First-principles data

[PET-MAD-S 1.6 (machine-learned potential)] Hf2SiN4 (Fd-3m, cubic): average volume per atom = 11.4 Å³ per atom
[PBE0] MgLu2Se4 (Fd-3m): calculated VBM–CBM gap = 3.06 eV
[PBE] CaCr2Ge2 (Fddd): E_f = -0.06 eV per atom
[CHGNet 0.3.0 (machine-learned potential)] Nb2Mo5 (Fmmm, orthorhombic), ε_[100] = -1%, uniaxial: average volume per atom = 16.5 Å³ per atom
[HSE06] Cd5Se4Te (I-4m2, tetragonal): calculated VBM–CBM gap = 1.39 eV [measured: CdSe0.8Te0.2 (alloy, P63mc): band gap = 1.56 eV (film, optical absorption)]
[PBE+D3] As2STe2, sheet, lattice parameters set to Sb2STe2 values (remark: doubtful): ionization potential = 6.35 eV
[PBE] Nb2S5 (C2/m, monoclinic): average distance from the S site to the atoms in its nearest-neighbour shell = 2.329 Å
[MACE-MPA-0 (machine-learned potential)] Rb2O6IBr (Cm, monoclinic): B0 = 16 GPa